Calculated properties

r2SCAN0 gives a sheet of Y2GeI2 (R-3m) (3 layers) a calculated VBM–CBM gap of 1.36 eV.

revPBE predicts that the (11-20) surface plane of ordered Ga₀.₈Al₀.₂P (R3m, no. 160) (5.7 Å slab) has a calculated VBM–CBM gap of 0.38 eV.

LDA predicts that a nanosheet of β-GaSe (3L) has a calculated VBM–CBM gap of 1.08 eV. In the lab, GaSe (P63/mmc) shows an optical gap of 3.3 eV (nanostructure, 1 layer, cathodoluminescence).

PBEsol+D3 gives the (0001) surface plane of quartz (SiO₂) (P3₂21, no. 154) (5.5 Å slab) a calculated VBM–CBM gap of 3.70 eV. In experiments on bulk SiO2 (α-quartz, P3121), the band gap is 8.9 eV.

HSE06@PBE predicts that ordered Hf₀.₅Zr₀.₅Cl₄ (P2, no. 3) has a calculated VBM–CBM gap of 5.23 eV.

HSE06@PBE gives ordered In₀.₅Ga₀.₅N (Pmn2₁, no. 31) a calculated VBM–CBM gap of 1.30 eV. Measurements on In0.5Ga0.5N (alloy, wurtzite, P63mc) find a band gap of 1.75 eV (film, 295 K, optical absorption).

rSCAN gives the (010) surface of Ga2Al3 (Immm) (4.1 Å film) a calculated VBM–CBM gap of 0.00 eV.

PBE0@PBE gives ZrGe₂SiO₈ (Pm, no. 6) a calculated VBM–CBM gap of 4.23 eV.

LDA gives IrCdO₃ (Cmcm, no. 63) a calculated VBM–CBM gap of 0.00 eV.

PBEsol predicts that the (10-10) surface plane of wurtzite GaSb (14.9 Å slab) has a calculated VBM–CBM gap of 0.37 eV. When GaSb (P63mc) is measured, the band gap is 0.84 eV (nanostructure, monochromated valence EELS onset).

PBE+D3(BJ) gives the (100) surface of Si2CGe (P-4m2) (5.2 Å film) a calculated VBM–CBM gap of 0.00 eV.

HSE06@PBE predicts that the (010) surface plane of ordered Sn₀.₅Si₀.₅O₂ (Cmmm, no. 65) (6.5 Å slab) has a calculated VBM–CBM gap of 3.18 eV.